Simulation summary

## AsI4N2P [Cm]
r²SCAN results
direction-averaged hole mass m_h (harmonic mean): 1.374 m₀

## tetragonal Al3Zr, at 8 GPa
PW91 results
calculated bandgap energy: 0.00 eV
lab value: Al3Zr (tetragonal, I4/mmm) at ambient pressure: band gap = 0 eV (a metal, no gap)

## NbTi3O8 [Immm], -0.5% biaxial strain in the (001) plane
GFN1-xTB (tight binding) results
remark: doubtful: the average over energy may be far from the value at the Fermi level itself, and can even change the other way
electronic DOS in a window of about ±0.4 eV centered on the Fermi energy: 0.396 states/eV per atom

## B5N2P3 [Imm2], +1% biaxial strain in the (010) plane
PBE results
distance from B to its farthest first-shell neighbor: 1.950 Å
strain perpendicular to the (010) plane: -0.266 %

## BiSb [P2_1/m], -3% uniaxial strain along [001]
PBE+D3 results
remark: doubtful
E_strain: 7.896 meV atom⁻¹

## As2Sn3 [Pn-3m]
LAK results
electronic DOS in a window of about ±0.2 eV centered on the Fermi energy: 0.325 states/eV per atom

## awaruite (FeNi3), +2.4% biaxial strain in the (001) plane
AM05 results
magnetic moment: 1.19 Bohr magnetons per atom
lab value: unstrained FeNi3 (Cu3Au type, Pm-3m): saturation moment per atom = 1.2 μB (0 K, ordered state)

## ordered Zn0.5Hg0.5Se0.5Te0.5 [Pmm2], -1% biaxial strain in the (100) plane
SevenNet-0 (machine-learned potential) results
remark: without LO-TO splitting
top zone-centre optical mode: 161 cm^-1

## Ru2S2SeSn [Pc], +2% uniaxial strain along [010]
PBE results
calculated bandgap energy: 0.00 eV

## ordered Zn0.25Mg0.75O [P4mm]
PBE+D3(BJ) results
remark: doubtful: the gap is so narrow that the bands may be crossed or inverted
calculated minimum direct energy gap: 1.431 eV

## B6N5P [Cm], +0.8% biaxial strain in the (001) plane
LDA results
calculated bandgap energy: 0.00 eV

## NbO6Sr2Ti [P4/mmm]
PBE results
atomic volume: 12.8 Å^3/atom

## CaZnFe4O8 [R3m]
PBE results
calculated bandgap energy: 0.00 eV

## hcp Ag [P6_3/mmc], started as hcp
PBEsol results
ρ: 10.75 g/cm³
nearest-neighbor distance averaged over all atoms: 2.867 Å
unit-cell parameter a: 2.867 Å
lattice constant c: 4.684 Å
d_min(Ag–any atom): 2.867 Å
lab value: a = 2.93, c = 4.79 Å (diffraction); Ag (cubic close-packed, Fm-3m): density = 10.5 g/cm³

## NaCu2 [P6/mmm]
PBE results
atomic volume: 15.5 Å^3/atom

## wurtzite GaAs [P63mc]
HSE06 results
calculated minimum direct energy gap: 0.750 eV
lab value: GaAs (ZnS type, F-43m): band gap = 1.35 eV (298 K)

## As3Ga2In [I-4m2], +1.6% biaxial strain in the (001) plane
CHGNet 0.3.0 (machine-learned potential) results
remark: without LO-TO splitting
top zone-centre optical mode: 181 cm^-1

## SbFeO3 [R3c]
PBEsol results
unit-cell parameter a: 5.559 Å
lattice constant c: 13.83 Å
ρ: 6.075 g/cm³
nearest-neighbor distance averaged over all atoms: 1.954 Å
minimum first-shell distance around O: 1.920 Å
distance from O to its farthest first-shell neighbor: 2.144 Å

## Hf4TiN5 [I4/mmm]
PBE results
formation energy per atom: -1.85 eV/atom

## ordered W0.75Mo0.25O2 [P-6m2]
rVV10 results
atomic volume: 11.7 Å^3/atom

## CCaGeO [P3m1]
PBEsol results
formation energy per atom: 0.01 eV/atom

## ordered Hf0.25Zr0.75O2 [Pm], -1.2% biaxial strain in the (001) plane
PBEsol results
calculated bandgap energy: 4.26 eV

## ordered ZnTe0.75S0.25 [Cm], +3% uniaxial strain along [010]
MS2 results
calculated minimum direct energy gap: 0.848 eV

## hexagonal CW, at 10 GPa
r²SCAN results
electronic DOS in a window of about ±0.2 eV centered on the Fermi energy: 0.132 states/eV per atom